DFT results

## Ca2Pd6As5 (I4/mmm)
r²SCAN results
atomic volume: 18.4 Å³/atom

## Pt5Se4 (I4/m)
r²SCAN results
atomic volume: 20.7 Å³/atom
experiment: Pt5Se4 (P21/c): volume 18.35 Å³/atom (diffraction)

## As3CaCoO12Ti (R3c)
r²SCAN+U results
atomic volume: 14.0 Å³/atom

## La2PbGe2 (Cmmm)
r²SCAN+rVV10 results
atomic volume: 26.9 Å³/atom